DFT results

Within PBEsol, Rb2InBiCl6 (rubidium indium bismuth chloride) (Fm-3m) is found to have an energy of formation of -1.39 eV/atom. the Ti-Nb-Mo compound TiNb4Mo5 (P4/mmm) was studied in PET-OMat-S (machine-learned potential), where its energy of formation equals -0.08 eV/atom. V4S2Te3Se3 (Pm) was studied in r2SCAN+rVV10, where its volume equals 21.8 Å³/atom. C9H7N5 (P-1) was studied in r2SCAN+D3(BJ)-ATM, where its mean electron mass equals 2.71 m_e. the Mn-Ta-Mo-Ir compound MnTaMoIr (F-43m) was studied in PET-OMat-S (machine-learned potential), where its longitudinal speed of sound in a polycrystal equals 4.904 km/s, its transverse speed of sound in a polycrystal equals 2.646 km/s and its elastic Debye temperature equals 354.5 K. Within PBEsol, Cd5Se3Te2 (C2/m) (at 1.5 GPa) is found to have a density of states within about 0.2 eV of the Fermi level of 0.277 states/eV per atom. C26H26S2 (P-1) (at 4 GPa) was studied in HSE06+D3(BJ) (remark: doubtful: the cell isn't fully relaxed), where its volume equals 7.5 Å³/atom. As measured, C26H26S2 (P-1) at ambient pressure has a volume of 9.44 Å³/atom (120 K, diffraction). Within DD-r2SCANH, C10H8I2N2Pt (C2/c) is found to have a theoretical smallest direct gap of 3.597 eV. Within rVV10, C4H4N6Te5 (P21/c) (remark: doubtful) is found to have a hole mass (harmonic mean over directions) of 2.692 m_e. the Co-Rh-Ni-Al compound Co2RhNi2Al5 (P4mm) was studied in LDA, where its theoretical band gap equals 0.00 eV. Within HSE06+D3, C10H10Cl2HgN6O2 (P-1) (at 0.5 GPa) is found to have a theoretical smallest direct gap of 3.783 eV. Within r2SCAN, the Ir-Co-Ni compound IrCo4Ni3 (C2/m) is found to have an energy of formation of 0.02 eV/atom.